Computed values

- VTi₃C₄ [No. 139]: r²SCAN resistivity from phonons at 300 K (in the basal plane) 33.22 μΩ cm, resistivity from phonons at 300 K (along c) 25.74 μΩ cm, electron-phonon coupling constant λ 0.541, electrons' mean free path at 300 K 4.798 nm
- Zr₂Pd₂Ag₂InAl [No. 115]: r²SCAN resistivity from phonons at 300 K (in the basal plane) 37.22 μΩ cm, resistivity from phonons at 300 K (along c) 44.58 μΩ cm, electron-phonon coupling constant λ 0.435, electrons' mean free path at 300 K 5.191 nm
- MgZr₂C [No. 166], at the lattice parameters of MgTi₂C: r²SCAN resistivity from phonons at 300 K (in the basal plane) 11.65 μΩ cm, resistivity from phonons at 300 K (along c) 26.83 μΩ cm, electron-phonon coupling constant λ 0.161, electrons' mean free path at 300 K 15.94 nm
- InBSb2 [P-4m2]: GGA-PBEsol (remark: doubtful) resistivity from phonons at 300 K (in the basal plane) 90.42 μΩ cm, resistivity from phonons at 300 K (along c) 96.11 μΩ cm, electron-phonon coupling constant λ 0.172, electrons' mean free path at 300 K 11.85 nm
- MgAlB4 [P6/mmm], 2 + 2 superlattice: r²SCAN resistivity from phonons at 300 K (in the basal plane) 3.209 μΩ cm, electron-phonon coupling constant λ 0.365, electrons' mean free path at 300 K 44.09 nm
- In₂AlP₃ [No. 164], -1% (0001) biaxial strain: r²SCAN resistivity from phonons at 300 K (in the basal plane) 55.48 μΩ cm, resistivity from phonons at 300 K (along c) 57.94 μΩ cm, electron-phonon coupling constant λ 1.113, electrons' mean free path at 300 K 2.580 nm
- Ta2ZrWC2 [P3m1], on the lattice of Ta2NbWC2: GGA-PBEsol resistivity from phonons at 300 K (in the basal plane) 42.49 μΩ cm, resistivity from phonons at 300 K (along c) 69.58 μΩ cm, electron-phonon coupling constant λ 0.304, electrons' mean free path at 300 K 7.130 nm
- SrPdSn₃ [No. 107]: r²SCAN resistivity from phonons at 300 K (in the basal plane) 21.38 μΩ cm, resistivity from phonons at 300 K (along c) 32.94 μΩ cm, electron-phonon coupling constant λ 0.429, electrons' mean free path at 300 K 8.825 nm
- ordered W₂.₅Mo₀.₅Si [No. 115], at the lattice parameters of V₅MoSi₂: GGA-PBEsol resistivity from phonons at 300 K (in the basal plane) 8.194 μΩ cm, resistivity from phonons at 300 K (along c) 8.813 μΩ cm, electron-phonon coupling constant λ 0.350, electrons' mean free path at 300 K 11.05 nm
- Mg₂TiAl [No. 123]: r²SCAN resistivity from phonons at 300 K (in the basal plane) 13.01 μΩ cm, resistivity from phonons at 300 K (along c) 19.70 μΩ cm, electron-phonon coupling constant λ 0.163, electrons' mean free path at 300 K 11.81 nm
- LaPtGe [No. 109]: r²SCAN resistivity from phonons at 300 K (in the basal plane) 121.5 μΩ cm, resistivity from phonons at 300 K (along c) 129.1 μΩ cm, electron-phonon coupling constant λ 1.112, electrons' mean free path at 300 K 2.172 nm [measured: electron–phonon coupling constant 0.67 (tetragonal LaPtSi-type, ordered ternary variant of alpha-ThSi2, by McMillan's formula, specific heat and Tc)]
- ZrAuIn [No. 186]: r²SCAN (remark: doubtful) resistivity from phonons at 300 K (in the basal plane) 42.21 μΩ cm, resistivity from phonons at 300 K (along c) 78.16 μΩ cm, electron-phonon coupling constant λ 0.200, electrons' mean free path at 300 K 14.43 nm
- PtCu [No. 123], at the lattice parameters of PtPd: GGA-PBEsol resistivity from phonons at 300 K (in the basal plane) 10.82 μΩ cm, resistivity from phonons at 300 K (along c) 14.99 μΩ cm, electron-phonon coupling constant λ 0.407, electrons' mean free path at 300 K 7.908 nm
- Y₂HfP₃ [No. 164]: r²SCAN resistivity from phonons at 300 K (in the basal plane) 18.97 μΩ cm, resistivity from phonons at 300 K (along c) 33.45 μΩ cm, electron-phonon coupling constant λ 0.260, electrons' mean free path at 300 K 10.66 nm
- PtAu [P4/nmm], 4 + 4 superlattice: GGA-PBEsol resistivity from phonons at 300 K (in the basal plane) 9.480 μΩ cm, resistivity from phonons at 300 K (along c) 13.82 μΩ cm, electron-phonon coupling constant λ 0.358, electrons' mean free path at 300 K 11.21 nm [measured: Au0.5Pt0.5 (alloy): resistivity 43.5 μΩ cm (quenched single-phase solid solution, approximate maximum near 50% Au)]
- ZnLi₃ [No. 139], at the lattice parameters of ZnAl₃: GGA-PBEsol resistivity from phonons at 300 K (in the basal plane) 12.31 μΩ cm, resistivity from phonons at 300 K (along c) 12.99 μΩ cm, electron-phonon coupling constant λ 0.495, electrons' mean free path at 300 K 7.738 nm